r²SCAN shifted to the HSE06 gap predicts that BaZnB<sub>2</sub>O<sub>5</sub> in C2 has a long-wavelength limit of the optical refractive index n<sub>∞</sub> of 1.67, an ε<sub>∞</sub> of 2.78, a refractive index at a wavelength of 589 nm of 1.68, an optical anisotropy Δn in the long-wavelength limit of 0.073, a birefringence at 589 nm of 0.077 and an Abbe number of 63.

r²SCAN+rVV10 shifted to the HSE06 gap gives LiRbSe2Sn in C2/m, No. 12 a computed blueshift of the absorption onset from the bandgap of 0.46 eV, a photon energy at which the direct absorption coefficient reaches 10 μm⁻¹ of 2.70 eV, a direct optical absorption coefficient α at λ = 589 nm of 0.78 per μm and an ideal solar cell efficiency for a 0.5 μm thick absorber with direct absorption only of 16.0 %.

r2SCAN gives BaMg<sub>2</sub>Sn<sub>2</sub> in P4/nmm a reflectivity for light of wavelength 450 nm of 50 %, a reflectivity for light of wavelength 550 nm of 52 %, a reflectivity for light of wavelength 633 nm of 50 % and a reflectivity for light of wavelength 650 nm of 49 %.

r2SCAN gives NiIr3 in P4/mmm a log-log slope of magnetic moment versus volume of 24.2 and a B of 318 GPa.

r2SCAN predicts that ZrTiBi in I4/mmm has a magnetic moment per atom of 0.0 μB per atom.

r2SCAN gives Mg<sub>3</sub>Ni<sub>4</sub>As<sub>4</sub> in Immm an unscreened Drude ħω_p of 3.64 eV, a lowest principal unscreened plasma frequency of 2.63 eV, an energy of the lowest plasmon mode of 17.96 eV, an absorptance averaged over the solar spectrum in the opaque limit of 51 %, a visible transmittance T<sub>vis</sub> at a film thickness of 10 nm of 31 % and a width of the energy range where the principal components of Re ε differ in sign of 0.00 eV.

r²SCAN+rVV10 predicts that K<sub>4</sub>Ru<sub>2</sub>OBr<sub>10</sub> in I4/mmm has an average Bader volume of K of 21.3 Å^3, an average Bader volume of Ru of 13.5 Å^3, an average Bader volume of O of 12.3 Å^3 and an average Bader volume of Br of 35.1 Å^3.

r2SCAN gives CsFeAlH6 in P312 a cesium electric field gradient (V<sub>zz</sub>) of -20.9 ×10²¹ V/m², an EFG asymmetry parameter η at the Cs site of 0.00, a magnitude of the Cs quadrupole coupling constant of 1.73 MHz, a Cs NQR frequency ν<sub>NQR</sub> (highest line) of 0.371 MHz, an iron electric field gradient (V<sub>zz</sub>) of 3.21 ×10²¹ V/m² and an EFG asymmetry parameter η at the Fe site of 0.00.

r2SCAN predicts that Fe<sub>5</sub>Pd in Cmmm has a magnetization of 2.26 T and a spin polarization at the Fermi level of -55 %.

r2SCAN gives LiBaAgSiS4 in I-4 a VBM-referenced center of mass of the occupied S 3p partial DOS of -2.83 eV.

r²SCAN+U predicts that ZnMoF<sub>6</sub> in C2/m has a dE_g/dP of -18.6 meV/GPa, a computed volume deformation potential of the band gap a<sub>V</sub> of 0.58 eV, a computed a<sub>V</sub> (lowest direct gap) of 0.51 eV, a log-log slope of magnetic moment versus volume of 0.02 and a B of 31.3 GPa.

r2SCAN gives Ca<sub>2</sub>SnN in Cmcm an enthalpy of formation of -0.9 eV/atom.

r2SCAN gives YbNiSn in Pnma an atomic volume of 20 Å3/atom. As measured, it has a volume of 19.56 Å³/atom (diffraction).

r2SCAN predicts that CeAu2In in Fm-3m has a modulus of rigidity (G) of 17.1 GPa, a modulus of elasticity in tension of 48.2 GPa, a transverse contraction ratio of 0.41, a density of 11.9 g/cm^3, a B of 85.4 GPa and an A<sub>U</sub> of 0.07.

r2SCAN predicts that SrNiZr<sub>2</sub>N<sub>4</sub> in Cmcm has a modulus of rigidity (G) of 102 GPa, a modulus of elasticity in tension of 255 GPa, a transverse contraction ratio of 0.26, a density of 6.16 g/cm^3, a B of 174 GPa and an A<sub>U</sub> of 0.19.

r2SCAN gives Sc<sub>6</sub>NiGe<sub>2</sub> in P-62m a magnitude of the Ge quadrupole coupling constant of 19.1 MHz and a Ge NQR frequency ν<sub>NQR</sub> (highest line) of 3.18 MHz.

r2SCAN gives FeSbS in Pbca a minimum iron–sulfur bond distance d<sub>min</sub> of 2.18 Å and a minimum antimony–sulfur bond distance d<sub>min</sub> of 2.56 Å.

r2SCAN predicts that BaAuIn<sub>2</sub>Al in I4mm has an ε<sub>2</sub> at 3 eV excluding the intraband (Drude) term of 14 and an ε<sub>2</sub> at 5 eV excluding the intraband (Drude) term of 4.7.

r2SCAN predicts that YScHf in Cmcm has an unscreened Drude ħω_p of 2.77 eV, a lowest principal unscreened plasma frequency of 1.91 eV, an energy of the lowest plasmon mode of 14.36 eV, an absorptance averaged over the solar spectrum in the opaque limit of 43 %, a visible transmittance T<sub>vis</sub> at a film thickness of 10 nm of 23 % and a width of the energy range where the principal components of Re ε differ in sign of 0.00 eV.

r2SCAN predicts that NaSr<sub>3</sub>OsO<sub>6</sub> in R-3c has a magnitude of the Sr quadrupole coupling constant of 44.0 MHz, a Sr NQR frequency ν<sub>NQR</sub> (highest line) of 7.28 MHz, an oxygen electric field gradient (V<sub>zz</sub>) of 5.99 ×10²¹ V/m², an EFG asymmetry parameter η at the O site of 0.14, a magnitude of the O quadrupole coupling constant of 3.71 MHz and an O NQR frequency ν<sub>NQR</sub> (highest line) of 1.11 MHz.

r2SCAN gives ilmenite-type ZnTiO3 in R-3 a stiffness coefficient c<sub>15</sub> of -6.8 GPa.

r2SCAN predicts that Ca<sub>2</sub>Au<sub>5</sub>Al<sub>2</sub> in P4/mmm has a σ<sub>abs</sub>/V for a small spherical nanoparticle in water at λ = 400–700 nm of 21 μm²/μm³ and a σ<sub>abs</sub>/V for a small spherical nanoparticle in water at λ = 700–1350 nm of 3.7 μm²/μm³.

r2SCAN gives YCuGe<sub>2</sub> in P2<sub>1</sub>/m an average Bader volume of Y of 16.0 Å^3, an average Bader volume of Cu of 14.3 Å^3 and an average Bader volume of Ge of 21.8 Å^3.

r²SCAN+rVV10 gives mixed-valence perovskite CsAuBr3 a modulus of rigidity (G) of 8.8 GPa, a modulus of elasticity in tension of 23.0 GPa, a transverse contraction ratio of 0.30, a density of 5.70 g/cm^3, a B of 19.4 GPa and an A<sub>U</sub> of 1.1.

r²SCAN+U gives GdFeO4 in I41/amd a local magnetic moment on Gd of 6.88 μ_B, a local magnetic moment on Fe of 2.42 μ_B and a local magnetic moment on O of 0.04 μ_B.

r2SCAN predicts that Bi2InTaO7 in Imma has a minimum tantalum–oxygen bond distance d<sub>min</sub> of 1.96 Å, a minimum indium–oxygen bond distance d<sub>min</sub> of 2.15 Å and a minimum bismuth–oxygen bond distance d<sub>min</sub> of 2.27 Å.

r2SCAN gives La<sub>5</sub>PdAg<sub>2</sub> in Pbam a minimum lanthanum–palladium bond distance d<sub>min</sub> of 2.80 Å and a minimum lanthanum–silver bond distance d<sub>min</sub> of 3.15 Å.

r2SCAN gives Fe<sub>6</sub>Ga<sub>2</sub>B in P-62m a local magnetic moment on Ga of -0.09 μ_B and a local magnetic moment on B of -0.21 μ_B.

r2SCAN predicts that NaPb<sub>2</sub>GaO<sub>6</sub> in R3 has a sodium electric field gradient (V<sub>zz</sub>) of 0.74 ×10²¹ V/m², an EFG asymmetry parameter η at the Na site of 0.00, a magnitude of the Na quadrupole coupling constant of 1.87 MHz, a Na NQR frequency ν<sub>NQR</sub> (highest line) of 0.934 MHz, a gallium electric field gradient (V<sub>zz</sub>) of 0.86 ×10²¹ V/m² and an EFG asymmetry parameter η at the Ga site of 0.00.

r2SCAN gives MoNiPt in Imm2 an atomic volume of 14 Å3/atom.

r²SCAN+rVV10 shifted to the HSE06 gap gives NaH<sub>2</sub>I in Pmmn a photon energy at which the direct absorption coefficient reaches 1 μm⁻¹ of 5.14 eV, a computed blueshift of the absorption onset from the bandgap of 0.05 eV, a photon energy at which the direct absorption coefficient reaches 10 μm⁻¹ of 5.59 eV, a direct optical absorption coefficient α at λ = 589 nm of 0.00 per μm and an ideal solar cell efficiency for a 0.5 μm thick absorber with direct absorption only of 0.0 %.

r2SCAN predicts that Cs<sub>2</sub>AgF<sub>8</sub> in C2/m has a mean Bader effective charge Q<sub>B</sub> of Cs of 0.95 e, a mean Bader effective charge Q<sub>B</sub> of Ag of 1.94 e and a mean Bader effective charge Q<sub>B</sub> of F of -0.48 e.